Computed values

[r²SCAN] SrEuRu₄As₄ in P4/mmm: volume = 19.4 Å³/atom
[r2SCAN+U] Co(ClO₂)(ClO₄)Cl in P2₁/m: volume = 17.3 Å³/atom
[r²SCAN] IrS2 in Pnnm: volume = 16.7 Å³/atom [measured: IrS2 (Pnma): volume 16.54 Å³/atom (diffraction)]
[r²SCAN] Ta₃WC₃ in P4/nmm: volume = 11.9 Å³/atom
[r²SCAN] Cs2NaLaP2 in P-4m2: volume = 34.7 Å³/atom
[GGA-PBE] CsCdAuS2 in Cmme: volume = 30.2 Å³/atom [measured: volume 27.93 Å³/atom (diffraction)]
[r²SCAN] CdGeO₃ perovskite: volume = 10.3 Å³/atom [measured: CdGeO3 (C2/c): volume 13.41 Å³/atom (diffraction)]
[r2SCAN+rVV10] Fe₂NBr₂ in I4/mmm: volume = 19.2 Å³/atom